{"formula": "Ga₄CdAs₄S", "sg": "R3m, #160", "case": "(112̄0) slab, 4.0 Å slab", "xc": "LDA", "calculated lowest direct band-gap energy E_dir [eV]": 1.950}
{"formula": "HgCs₂O₂", "sg": "I4/mmm, #139", "case": "(110) slab, 9.6 Å slab", "xc": "HSE06@PBE", "calculated lowest direct band-gap energy E_dir [eV]": 3.563}
{"formula": "InCl", "sg": "Cmcm, #63", "case": "(001) slab, 13.4 Å slab", "xc": "r²SCAN", "calculated lowest direct band-gap energy E_dir [eV]": 2.002}
{"formula": "Mo₄SSe₇", "sg": "Cm, #8", "xc": "r²SCAN+D3(BJ)", "calculated lowest direct band-gap energy E_dir [eV]": 1.485}
{"formula": "Al₂YN₃", "sg": "Cmc2₁, #36", "case": "(110) slab, 5.0 Å slab", "xc": "HSE", "calculated lowest direct band-gap energy E_dir [eV]": 2.519}
{"formula": "Ga₂PAs", "sg": "P3m1, #156", "xc": "revPBE", "calculated lowest direct band-gap energy E_dir [eV]": 0.617, "lab value": "GaP0.5As0.5 (alloy, F-43m): smallest direct gap = 2.04 eV (polycrystal, 1e+17 carriers per cm³, 300 K, electroreflectance)"}
{"formula": "ReSTe", "sg": "F4̄3m, #216", "xc": "GGA-PBE", "remark": "doubtful: the gap is so narrow that the bands may be crossed or inverted", "calculated lowest direct band-gap energy E_dir [eV]": 0.696}
{"formula": "BiSbTe₃", "sg": "R3m, #160", "case": "two-dimensional crystal, 1L nanosheet", "xc": "LDA+SOC", "calculated lowest direct band-gap energy E_dir [eV]": 0.517}
{"formula": "γ-TeO2", "sg": "P212121", "case": "(010) surface, 10.2 Å film", "xc": "r²SCAN", "calculated lowest direct band-gap energy E_dir [eV]": 3.352, "lab value": "bulk TeO2 (alpha-TeO2 (paratellurite), P41212): smallest direct gap = 3.79 eV (powder, diffuse reflectance spectroscopy)"}
{"formula": "BaCO3", "sg": "Pnma", "case": "(001) surface, 17.7 Å film", "xc": "PBE+D3(BJ)", "calculated lowest direct band-gap energy E_dir [eV]": 3.472}
{"formula": "rocksalt BaSe", "sg": "Fm3̄m, #225", "case": "(001) slab, 9.8 Å slab", "xc": "HSE06@PBE", "calculated lowest direct band-gap energy E_dir [eV]": 2.773, "lab value": "bulk BaSe (NaCl structure, Fm-3m): smallest direct gap = 3.66 eV (2 K, at X)"}
{"formula": "ZrO2", "sg": "P42/nmc", "case": "(100) surface, 9.0 Å film", "xc": "GGA-PBE", "calculated lowest direct band-gap energy E_dir [eV]": 3.101, "lab value": "ZrO2 (tetragonal, P42/nmc): smallest direct gap = 5.87 eV (film, nanostructure, 5 nm layers in Al2O3 nanolaminate, Al2O3 absorption subtracted, optical transmission and reflection)"}
{"formula": "W2MoS3Se3", "sg": "Cm", "case": "sheet, 1 layer", "xc": "optB86b-vdW", "calculated lowest direct band-gap energy E_dir [eV]": 1.711}
{"formula": "HgCd₃Te₄", "sg": "Cm, #8", "case": "(010) slab, 4.6 Å slab", "xc": "LDA", "calculated lowest direct band-gap energy E_dir [eV]": 2.289, "lab value": "Cd0.75Hg0.25Te (alloy, F-43m): optical gap = 1.15 eV (film, electrodeposited as x = 0.72, annealed at 300 C with Hg loss, optical absorption)"}
{"formula": "LuN", "sg": "Fm3̄m, #225", "case": "(001) slab, 14.3 Å slab", "xc": "HSE", "calculated lowest direct band-gap energy E_dir [eV]": 1.175, "lab value": "bulk LuN (Fm-3m): smallest direct gap = 1.55 eV (optical absorption edge)"}
{"formula": "GaLiCl₄", "sg": "C2/m, #12", "case": "two-dimensional crystal, 2-layer", "xc": "r²SCAN+rVV10", "calculated lowest direct band-gap energy E_dir [eV]": 3.798}
{"formula": "Sb2SSeTe", "sg": "R3m", "xc": "HSE", "calculated lowest direct band-gap energy E_dir [eV]": 0.956}
{"formula": "HfS₂", "sg": "P6₃mc, #186", "xc": "HSE", "calculated lowest direct band-gap energy E_dir [eV]": 2.747}
{"formula": "InP", "case": "(110) slab, 8.4 Å slab", "xc": "r²SCAN", "calculated lowest direct band-gap energy E_dir [eV]": 1.532, "lab value": "bulk InP (zincblende, F-43m): band gap = 1.42 eV (0 K)"}
{"formula": "ScAl5N6", "sg": "C2/m", "xc": "HSE", "calculated lowest direct band-gap energy E_dir [eV]": 4.589}
{"formula": "rocksalt MgSe", "case": "(001) slab, 13.6 Å slab", "xc": "HSE06@PBE", "calculated lowest direct band-gap energy E_dir [eV]": 3.083, "lab value": "bulk MgSe (zincblende, F-43m): band gap = 4.0 eV"}
{"formula": "AgReO4", "sg": "I41/a", "case": "(001) surface, 8.5 Å film", "xc": "HSE06@PBE", "calculated lowest direct band-gap energy E_dir [eV]": 3.836}
{"formula": "monoclinic AlNbO4", "sg": "C2/m", "case": "(100) surface, 17.4 Å film", "xc": "HSE06@PBE", "calculated lowest direct band-gap energy E_dir [eV]": 5.323}
{"formula": "CdMgO₂", "sg": "P4/mmm, #123", "case": "(110) slab, 11.5 Å slab", "xc": "GGA-PBE", "calculated lowest direct band-gap energy E_dir [eV]": 1.907}
{"formula": "diamond (C)", "case": "(110) slab, d_slab = 7.5 Å, hydrogen termination", "xc": "LDA", "calculated lowest direct band-gap energy E_dir [eV]": 2.883, "lab value": "bulk C (diamond, Fd-3m): smallest direct gap = 7.4 eV (300 K)"}
{"formula": "δ-GaSe", "sg": "P6₃mc, #186", "case": "two-dimensional crystal, 1L nanosheet", "xc": "PBE+D4", "calculated lowest direct band-gap energy E_dir [eV]": 2.227, "lab value": "GaSe (P63mc): band gap = 2.3 eV (film, 3 layers, 77 K, scanning tunnelling spectroscopy)"}
{"formula": "Sn2Ge4Se3Te3", "sg": "Cm", "xc": "HSE06@PBE", "calculated lowest direct band-gap energy E_dir [eV]": 0.457}
{"formula": "Si2CGe", "sg": "I-42d", "xc": "HSE03", "calculated lowest direct band-gap energy E_dir [eV]": 0.987}
{"formula": "rocksalt CdS", "case": "(001) slab, 5.4 Å slab", "xc": "GGA-PBEsol", "calculated lowest direct band-gap energy E_dir [eV]": 1.906, "lab value": "bulk CdS (hexagonal, P63mc): band gap = 2.42 eV"}
{"formula": "TiGeO4", "sg": "P21/c", "case": "(001) surface, 4.9 Å film", "xc": "HSE", "calculated lowest direct band-gap energy E_dir [eV]": 4.308}
{"formula": "PtK₂C₂", "sg": "P3̄m1, #164", "case": "(112̄0) slab, 5.1 Å slab", "xc": "r²SCAN", "calculated lowest direct band-gap energy E_dir [eV]": 1.111}
{"formula": "SbPbAsO₆", "sg": "P312, #149", "case": "(112̄0) slab, 10.4 Å slab", "xc": "GGA-PBE", "calculated lowest direct band-gap energy E_dir [eV]": 2.432}